Within rVV10, BaNi₂PAs (P4mm) (spins alternating (110) planes) (remark: doubtful) is found to have a density of electronic states g(E) within roughly 0.4 eV on either side of the Fermi level of 0.703 states/eV per atom.
Within DFT-PBEsol, Rb₂Ag₈Te₃Se₃ (Pmm2) (on the lattice of Cs2Ag8Te3Se3) is found to have a density of electronic states g(E) within roughly 0.4 eV on either side of the Fermi level of 0.366 states/eV per atom.
Within DFT-PBEsol, cubic perovskite SrFeO3 (Pm-3m) (spins alternating (111) planes) is found to have a density of electronic states g(E) within roughly 0.4 eV on either side of the Fermi level of 0.334 states/eV per atom and a largest local magnetic moment (spin contribution) of 2.775 μ_B. Experiment gives SrFeO3 (cubic perovskite, Pm-3m) an ordered moment of 2.7 μB (for Fe, 77 K, stoichiometric, helical order).
Within LAK, V₂WN₃ (P6̄2c) (remark: doubtful) is found to have a density of electronic states g(E) within roughly 0.4 eV on either side of the Fermi level of 0.378 states/eV per atom.
Sn₄SSe₇ (Pm) (on the lattice of W4SSe7) was studied in r2SCAN+rVV10, where its density of electronic states g(E) within roughly 0.4 eV on either side of the Fermi level equals 0.445 states/eV per atom.
Within rSCAN, Nb₂VN₃ (P6̄m2) (+1.2% biaxial strain in the (0001) plane) is found to have a density of electronic states g(E) within roughly 0.4 eV on either side of the Fermi level of 0.180 states/eV per atom.
Ta₅HfC₃Si₃ (Cm) (-3% biaxial strain in the (001) plane) was studied in DFT-PBEsol, where its density of electronic states g(E) within roughly 0.4 eV on either side of the Fermi level equals 0.388 states/eV per atom, its total energy per atom referenced to zero strain equals 29.98 meV/atom and its average in-plane stress (tensile positive) equals -11.62 GPa.
Ti₄NiP (P4/mcc) (+0.75% biaxial strain in the (100) plane) was studied in revPBE, where its density of electronic states g(E) within roughly 0.4 eV on either side of the Fermi level equals 1.025 states/eV per atom.
Sn₂GeC (Pm) was studied in DFT (LDA), where its density of electronic states g(E) within roughly 0.4 eV on either side of the Fermi level equals 0.308 states/eV per atom.
Within DFT-PBE, TiNi₄As₂ (P4₂/mnm) (-1.5% uniaxial strain along [110]) is found to have a density of electronic states g(E) within roughly 0.4 eV on either side of the Fermi level of 0.854 states/eV per atom, a total energy per atom referenced to zero strain of 1.303 meV/atom and a uniaxial stress σ (positive in tension) of -2.412 GPa.
Within DFT-r2SCAN, Hf₃Ti₄N₇ (R3̄m) is found to have a density of electronic states g(E) within roughly 0.4 eV on either side of the Fermi level of 0.369 states/eV per atom.
Within DFT-PBEsol, Ti₃Co₃Cu₂Al₄ (C222) is found to have a density of electronic states g(E) within roughly 0.4 eV on either side of the Fermi level of 0.919 states/eV per atom.
Within PBE+D3(BJ), CuInI4 (R-3m) (-1.5% biaxial strain in the (0001) plane) (remark: doubtful) is found to have a density of electronic states g(E) within roughly 0.4 eV on either side of the Fermi level of 0.747 states/eV per atom.
Within DFT-PBEsol, PdCo (R3̄m) (-0.75% biaxial strain in the (0001) plane) (remark: not the ground state) is found to have a density of electronic states g(E) within roughly 0.4 eV on either side of the Fermi level of 1.546 states/eV per atom, a largest local magnetic moment (spin contribution) of 1.822 μ_B, a total energy per atom referenced to zero strain of 1.880 meV/atom and an average in-plane stress (tensile positive) of -3.172 GPa. Experiment gives unstrained PdCo (alloy, Fm-3m) an ordered moment of 2 μB (for Co, neutron diffuse scattering).
CrN (I4/mmm) was studied in DFT-r2SCAN (remark: doubtful), where its density of electronic states g(E) within roughly 0.4 eV on either side of the Fermi level equals 0.107 states/eV per atom.
CoNi₃Cu₂Sn₆ (P3̄m1) was studied in DFT (LDA), where its density of electronic states g(E) within roughly 0.4 eV on either side of the Fermi level equals 0.495 states/eV per atom.